tetragonal NbTe4 (P4/mcc), -1.5% biaxial strain parallel to (100) / PBEsol / atomic volume 28 Å^3/atom; vs experiment: unstrained NbTe4 (P4/mcc): volume = 28.88 Å³/atom (diffraction)
rhombohedral La4Ti3O12 (R-3), +0.8% biaxial strain parallel to (0001) / PBEsol / atomic volume 12 Å^3/atom; vs experiment: unstrained La4Ti3O12 (R-3): volume = 12.33 Å³/atom (diffraction)
triclinic Ge20H46N2O2Zn2 (P-1) / r2SCAN+D3(BJ) / atomic volume 14 Å^3/atom
monoclinic Zr2S2SeTe (Cm), pressurized to 1 GPa / rev-vdW-DF2 / atomic volume 25 Å^3/atom
RuIn3 (P42/mnm), +1% uniaxial strain along [100] / PBEsol / atomic volume 22 Å^3/atom
Ca2CuO3 (Immm), at 5 GPa / MACE-MPA-0 (machine-learned potential) / atomic volume 12 Å^3/atom; vs experiment: Ca2CuO3 (Immm) at ambient pressure: volume = 12.56 Å³/atom (diffraction)
tetragonal PdNiInSn (P4mm) / PET-MAD-S 1.6 (machine-learned potential) / atomic volume 18 Å^3/atom
monoclinic BaSrCa2Zn4Si4 (C2/m) / LDA / atomic volume 22 Å^3/atom
orthorhombic CsKCdPb (Ama2) / PBEsol / atomic volume 42 Å^3/atom
Bi2SbS2 (C2/m) / LAK / atomic volume 32 Å^3/atom
PbZrO3 (P21/m) / PET-MAD-S 1.6+D3(BJ) (machine-learned potential) / atomic volume 14 Å^3/atom; vs experiment: PbZrO3 (Pbam): volume = 14.27 Å³/atom (100 K, diffraction)
tetragonal In6GaBi (P4/mmm), -1.5% biaxial strain parallel to (100) / PBEsol / atomic volume 25 Å^3/atom
monoclinic CoPd4In3 (P2/m) / PBEsol / atomic volume 16 Å^3/atom
monoclinic Sr2Ag2SeTeF2 (Cm) / HSE06 / atomic volume 22 Å^3/atom
WHfS2Se2 (P3m1) / rev-vdW-DF2 / atomic volume 21 Å^3/atom
Ca2Y4Au4ZnAgIn6 (Imm2) / r2SCAN / atomic volume 23 Å^3/atom